{"formula": "SnSiO4", "sg": "P21", "xc": "GGA-PBE", "computed width of the largest electronic gap close to EF [eV]": 3.167, "computed E_gap (HOMO-LUMO) [eV]": 3.167}
{"formula": "MoSi2-type Hf2Cu", "sg": "I4/mmm", "case": "neutral H interstitial, under -0.8% of biaxial strain in the (001) plane, 27-atom cell, Cu-rich", "xc": "PET-OMAD-S (machine-learned potential)", "formation enthalpy [eV]": -0.5}
{"formula": "Tl3Al3P3SbAs2", "sg": "P31m", "case": "neutral As vacancy, 36-atom cell", "xc": "GGA-PBEsol", "maximum displacement of a host atom from its unrelaxed position [angstrom]": 0.977}
{"formula": "MgSnSiO5", "sg": "Amm2", "xc": "r²SCAN", "atomic volume [Å3/atom]": 11}
{"formula": "Ga2Al2P3Cl3", "case": "slab cut parallel to the (100) plane, ~10 Å thick, indexed on the ordered crystal's axes, outermost P replaced by As", "xc": "GGA-PBEsol", "electron affinity χ [eV]": 4.1}
{"formula": "RhPb2", "sg": "I4/mcm", "xc": "r²SCAN", "atomic volume [Å3/atom]": 22, "measured": "volume 21.64 Å³/atom (diffraction)"}
{"formula": "Sc7AlN8", "sg": "Cmmm", "case": "neutral V_Sc center (site 2 of 3), simulation box of 32 atoms", "xc": "GGA-PBE", "remark": "doubtful: the moment doesn't fit the electron count, so bands are partly filled on this k-mesh", "total magnetic moment per cell [Bohr magnetons]": 0.853, "max. atomic spin moment ms [Bohr magnetons]": 0.101}
{"formula": "NbMoS4", "sg": "Cm", "case": "2D sheet, layer count 1", "xc": "PBE+D3(BJ)", "cleavage energy Ecl [J/m^2]": 0.6}
{"formula": "In3P2As", "sg": "I4/mmm", "case": "(100) face, 3.9 Å thick film", "xc": "DFT-LDA", "computed E_gap [eV]": 0.0}
{"formula": "CuPt-ordered InGaAs2", "case": "(11-20) face, 4.2 Å thick film", "xc": "r²SCAN", "computed E_gap [eV]": 1.9, "measured": "Ga0.5In0.5As (alloy): band gap 0.8 eV (polycrystal, 100 K, direct, n = 5e16 to 2.5e18 cm-3, photoconductivity)"}
{"formula": "InAlBi2", "sg": "Amm2", "case": "(010) surface, 6.0 Å film", "xc": "MACE-MPA-0 (machine-learned potential)", "specific surface energy [J/m^2]": 0.1}
{"formula": "Zn5S2Se2Te", "sg": "Imm2", "case": "(010) face, 6.0 Å thick film", "xc": "GGA-PBEsol", "VBM depth below vacuum [eV]": 5.2}
{"formula": "TiSnPtSe6", "sg": "Cm", "case": "2D sheet, thickness of 3 layers", "xc": "r²SCAN", "electron affinity χ [eV]": 5.0}
{"formula": "SnP2S6", "sg": "R3", "case": "sheet, 2 layers", "xc": "DFT-LDA", "computed E_gap [eV]": 1.1, "measured": "bulk SnP2S6 (layered rhombohedral R3): band gap 2.3 eV (single crystal, UV-Vis-NIR transmission)"}
{"formula": "Y3Au2", "sg": "P4/mbm", "case": "neutral H_i center, simulation box of 30 atoms", "xc": "GGA-PBEsol", "DOS within ~0.4 eV of EF [states/eV per atom]": 1.023}
{"formula": "TaNbN2", "sg": "Pmma", "case": "Pb substituting for Nb, 1 in 8", "xc": "PET-OMAD-S (machine-learned potential)", "energy of substitution [eV]": 6.0}
{"formula": "Al2PSb", "sg": "P3m1", "case": "Si substituting for P, 1 in 9", "xc": "GGA-PBEsol", "unit-cell parameter a [angstrom]": 4.080, "cell length c [angstrom]": 6.837, "avg. dopant–NN distance (4 neighbors) [angstrom]": 2.436, "per-atom volume change ΔV/V0 [%]": 0.186}
{"formula": "PbSeO3", "sg": "P21/m", "xc": "MACE-MPA-0 (machine-learned potential)", "ΔEf [eV per atom]": -1.2, "measured": "formation enthalpy -127.3 kcal/mol (298 K)"}
{"formula": "SiGe3O8", "sg": "P-4m2", "xc": "SevenNet-0 (machine-learned potential)", "remark": "doubtful: the cell and its end members may not have kept one structure", "ΔH_mix relative to SiO2 (Fd-3m) and GeO2 (Fd-3m) [meV atom⁻¹]": 4.737}
{"formula": "GaAl2As2Sb", "sg": "Cm", "xc": "GGA-PBE", "shortest interatomic distance d_min [angstrom]": 2.486}
{"formula": "Co3S4", "sg": "Fd-3m", "case": "Ni substituting for Co (4-fold site), 16.7% Ni", "xc": "DFT-LDA", "DOS within ~0.4 eV of EF [states/eV per atom]": 0.515}
{"formula": "TiNbCo4", "sg": "F-43m", "case": "neutral Co_Nb center, simulation box of 24 atoms", "xc": "r²SCAN", "DOS within ~0.4 eV of EF [states/eV per atom]": 1.079, "spin polarization P close to the Fermi level [%]": -23.31, "max. atomic spin moment ms [Bohr magnetons]": 1.784}
{"formula": "monoclinic GaAlO3", "sg": "C2/m", "case": "(100) face, 11.5 Å thick film", "xc": "DFT-LDA", "mean nearest-neighbour distance [angstrom]": 1.829, "slab thickness between the outermost nuclei [angstrom]": 9.757, "shortest interatomic distance d_min [angstrom]": 1.798}
{"formula": "4H-GeC", "case": "neutral V_Ge center (site 1 of 2), -2% biaxial strain in the (0001) plane, 32-atom supercell", "xc": "HSE06+D3(BJ)", "remark": "doubtful", "total magnetic moment per cell [Bohr magnetons]": 0.500, "max. atomic spin moment ms [Bohr magnetons]": 0.377}
{"formula": "Zr2Si", "sg": "I4/mcm", "case": "(101) surface, 6.2 Å film", "xc": "vdW-DF-cx", "electron work function [eV]": 3.0}
{"formula": "Zr2Sn2S4Te3Se", "case": "2D sheet", "xc": "WC", "remark": "doubtful: it includes the strain energy of another functional's geometry", "ΔEf [eV per atom]": -0.7}
{"formula": "MgBe3O4", "sg": "Cm", "case": "(010) face, 4.3 Å thick film", "xc": "PBE0@PBE", "computed E_gap [eV]": 6.0}
{"formula": "CdMnS2", "sg": "Pmn21", "case": "(100) surface, 6.1 Å film", "xc": "GGA-PBEsol", "electron affinity χ [eV]": 4.3}
{"formula": "Si5C3", "sg": "P-43m", "case": "Mn_Si center (next to 4 Si), 1/20 substitution", "xc": "GGA-PBE", "remark": "doubtful: it includes the strain energy of another functional's geometry", "energy of substitution [eV]": 2.2}
{"formula": "hexagonal CdS", "case": "(10-10) face, 14.5 Å thick film", "xc": "PET-OMat-S (machine-learned potential)", "specific surface energy [J/m^2]": 0.3}
{"formula": "BN", "sg": "P-6m2", "xc": "PBE0", "computed E_gap [eV]": 6.4, "measured": "optical gap 6.04 eV (deep-UV cryogenic micro-photoluminescence of the exciton)"}
{"formula": "wurtzite GaP", "sg": "P63mc", "case": "(11-20) face, 5.7 Å thick film", "xc": "HSE06@PBE", "computed E_gap [eV]": 1.8, "measured": "GaP (P63mc): band gap 2.19 eV (nanostructure, film, 10 K, photoluminescence excitation)"}